First-principles data

GeSnSeTe (R3m) | WC | volume 27 Å³ per atom
SrSi₂ (P-3m1) | DFT-PBEsol | volume 23 Å³ per atom [measured: SrSi2 (P4132): volume 23.26 Å³/atom (diffraction)]
Pt₂AuAg (P2/m) | PET-OMat-S (machine-learned potential) | volume 17 Å³ per atom
Mn2Co5Ni (P4/mmm) | PET-OMat-S (machine-learned potential) | volume 11 Å³ per atom
Ba₂AgSb (Fm-3m) | PBE+D3(BJ) | volume 35 Å³ per atom
Pb₂SSe (Pmm2), external pressure of 1.5 GPa | rVV10 | volume 28 Å³ per atom
TaNbO₄ (Pmmm) | DFT-r2SCAN | volume 12 Å³ per atom
Ge₃S₂Se₄ (P-3m1) | rev-vdW-DF2 | volume 22 Å³ per atom
In3GaTe2Se2 (C2) | DFT-PBEsol | volume 28 Å³ per atom
Co4SiGe3 (Cm) | DFT-PBE | volume 13 Å³ per atom
SnSi₂CGe₂ (Imm2), biaxially strained by +2.4% in the (100) plane | DFT-PBE | volume 20 Å³ per atom
GeSiS₂Se₂ (C2), C2 site ordering, fraction of unlike pairs = 50% | PET-OMAD-S (machine-learned potential) | volume 24 Å³ per atom
NdMnO3 (Pm-3m) | MACE-MPA-0 (machine-learned potential) (remark: not the ground state) | volume 12 Å³ per atom [measured: NdMnO3 (Pnma): volume 11.67 Å³/atom (323 K, diffraction)]
HfZrCl₈ (P-1), biaxially strained by -1.2% in the (100) plane | PBE+D3(BJ) | volume 27 Å³ per atom
LaZr₃Si₄ (Pm) | PET-MAD-S 1.6 (machine-learned potential) | volume 19 Å³ per atom
MnPbCl6 (R3) | DFT (LDA) | volume 23 Å³ per atom